Computed values

| compound | symmetry | case | experiment | functional | calculated smallest direct gap [eV] |
|---|---|---|---|---|---|
| aluminum niobate | Pbcn | +1.2% (001) biaxial strain | - | PBE0 | 5.101 |
| YGaN2 | I41/amd | - | - | HSE | 2.694 |
| 4H-Si | P63/mmc | - | Si (crystalline silicon, Fd-3m): smallest direct gap 3.35 eV (E0' transition) | GW (G₀W₀@PBE) | 1.886 |
| 2H-silicon carbide | - | +1.5% equibiaxial strain in (101̄0), other strain components zero | unstrained SiC (cubic, F-43m): smallest direct gap 6.0 eV (300 K) | HSE06@PBE | 4.994 |
| W4Se5Te3 | P3m1 | - | - | PBE+D3(BJ) | 1.015 |
| HfZrTi₂O₈ | Pm | under uniaxial strain of +1.5% in the [010] direction, other dimensions fixed | - | HSE06+D3(BJ) | 4.546 |
| α-mercuric iodide | - | -1.2% (001) biaxial strain | unstrained HgI2 (tetragonal (red), P42/nmc): band gap 2.1 eV (single crystal) | PBEsol0 | 2.617 |
| Mg5Zn2O7 | R-3m | -2.25% uniaxial strain along [11-20], other dimensions held | - | GGA-PBEsol | 3.235 |
| β-Si3N4 | P63/m | - | Si3N4 (c (cubic), Fd-3m): band gap 4.8 eV | rSCAN | 5.251 |
| strontium magnesium niobate | P3̄m1 | uniaxial strain ∥ [112̄0]: +0.5% | - | WC | 2.854 |
| 2H-tungsten diselenide | - | - | smallest direct gap 1.62 eV (spectroscopic ellipsometry) | PBE0 | 2.735 |
| La2GeCl2 | R-3m | - | - | HSE | 0.784 |
| AlB₃N₂P₂ | - | nanosheet, isotropic in-plane strain of +3% | - | HSE | 3.452 |
| wurtzite gallium nitride | P6₃mc | - | band gap 3.42 eV (wurtzite, 300 K) | PBEsol+D3(BJ) | 1.990 |
| InBN₂ | R3m | - | - | r²SCAN | 1.178 |
| aluminum nitride | F4̄3m | +1.5% (111) biaxial strain | AlN (F-43m): smallest direct gap 5.93 eV (film, spectroscopic ellipsometry) | GGA-PBE | 3.666 |